Computed values

Crystal; Symmetry; Case; Functional; Average volume per atom [Å3/atom]; expt.
SnTi₂Sr₃O₉; P4/mmm; -0.8% uniaxial deformation along [001]; GGA-PBEsol; 12; -
tin antimonide; P6/mmm; -; GGA-PBEsol; 27; SnSb (Fm-3m): volume = 28.79 Å³/atom (diffraction)